Calculated properties

With DFT (r2SCAN), we obtain for SrLaCuTiO6 in F-43m a calculated Eg (direct) of 1.33 eV. With DFT-PBE, we obtain for Ti2MnSi2 (titanium manganese silicide) in P4/mbm, tetragonal a ρ of 4.84 g/cm^3, a decomposition energy (negative if stable) of 63 meV atom⁻¹, a cohesive energy Ec of 5.38 eV atom⁻¹ and a total density of states (TDOS) at EF of 0.55 per eV per atom. Calculations on the Hf-Sn compound HfSn2 in P6_222, hexagonal with DFT (r2SCAN) yield a ρ of 10.34 g/cm^3, a decomposition energy (negative if stable) of -2 meV atom⁻¹, a cohesive energy Ec of 4.56 eV atom⁻¹ and a total density of states (TDOS) at EF of 0.38 per eV per atom. Calculations on Hf2Sn2S5 (hafnium tin sulfide) in C2/m, monoclinic with r2SCAN+rVV10 yield a ρ of 5.74 g/cm^3, a decomposition energy (negative if stable) of 113 meV atom⁻¹, a cohesive energy Ec of 5.18 eV atom⁻¹ and a total density of states (TDOS) at EF of 0.08 per eV per atom. Calculations on CaFe2P2 (calcium iron phosphide) in I4/mmm, tetragonal with DFT-PBEsol yield a ρ of 5.13 g/cm^3 and a total density of states (TDOS) at EF of 0.38 per eV per atom. Calculations on Ag4U3O10 in Cmmm with r2SCAN+U yield a ρ of 7.79 g/cm^3 and a total density of states (TDOS) at EF of 0.043 per eV per atom. Calculations on SrZrO3 (strontium zirconium oxide) in Cmcm, orthorhombic with hybrid DFT (HSE06) yield a calculated Eg (direct) of 5.10 eV. Experimentally, NbSeI (F-43m) has a volume of 25.95 Å³/atom (diffraction). With optB86b-vdW, we obtain for NbSeI in F-43m an atomic volume of 26 A^3/atom. With r2SCAN+rVV10, we obtain for Ba2PtAuBi6 in Fm-3m an enthalpy of formation of -0.2 eV atom⁻¹. With DFT (r2SCAN), we obtain for Ba3Hg2Cd6Zn4 in I4/mmm an enthalpy of formation of -0.3 eV atom⁻¹. With r2SCAN+rVV10, we obtain for ZnMnGa4Se8 in P-4 a calculated Eg (direct) of 1.96 eV. Calculations on MnFeGaS4 in I-4 with DFT (r2SCAN) yield a largest local moment of 3.98 μ_B, a saturation magnetization of 0.00 T and an energy change from FM to the most stable non-FM ordering of -275 meV per magnetic atom.